formula, symmetry, system, functional, result, observed
ScHf2Sb, I-4, -, "r²SCAN, from the Fermi surface", ⟨ħω_p⟩ 1.68 eV, -
strontium hydride chloride, P4/nmm, -, the Bethe-Salpeter equation (on r²SCAN's bands), total oscillator strength density of the lowest-lying bright exciton 0.87 per nm³; singlet–triplet exchange splitting of the lowest exciton 441.0 meV; BSE binding energy of the lowest singlet exciton 0.559 eV; energy offset ΔE of the lowest optically bright exciton from the lowest singlet state 0.000 meV, -
NaIrO3, R-3c, -, r²SCAN, ρ_calc 8.10 g/cm^3; energy above the lowest-energy combination of other phases 77 meV atom⁻¹; cohesive energy (E_coh) 4.46 eV atom⁻¹; DOS at the Fermi level 0.70 per eV per atom, -
YNbCo2Ge2Si2, Pmma, -, r²SCAN, average volume per atom 15.5 Å³ per atom, -
NbSe2Cl2, C2/m, "gap: HSE06, wavelength: 589, thickness: 500", r²SCAN, calculated E_P at the smallest direct gap 0.05 eV, -
CaLaTc4Si4, P4/mmm, -, "a learned potential, Reuss's bound at 300 K, on a structure that the potential relaxed and DFT didn't", bulk modulus in the Reuss approximation at 300 K computed with a machine-learned force field 128.2 GPa, -
LaReRuSi2, I-4m2, -, r²SCAN, ρ_calc 8.79 g/cm^3; energy above the lowest-energy combination of other phases 93 meV atom⁻¹; cohesive energy (E_coh) 6.09 eV atom⁻¹; DOS at the Fermi level 0.58 per eV per atom, -
HfTiZnB2, Amm2, -, r²SCAN, magnetic moment per atom 0.00 μ_B/atom, -
SrCd2Sb2, P-3m1, -, r²SCAN, average volume per atom 30.8 Å³ per atom, volume = 30.04 Å³/atom (diffraction)
CaMgH, P4/nmm, -, r²SCAN, formation energy per atom -0.34 eV atom⁻¹, -
TlPb2SbS4, Cm, -, r²SCAN, calculated E_g 1.35 eV, -
LaZn2Al2, I4/mmm, -, r²SCAN, highest Γ-point phonon frequency without LO–TO splitting 266 cm⁻¹; min. optical phonon freq. 88 cm⁻¹; La vibrational wavenumber (in phase with its own images) 92 cm⁻¹, -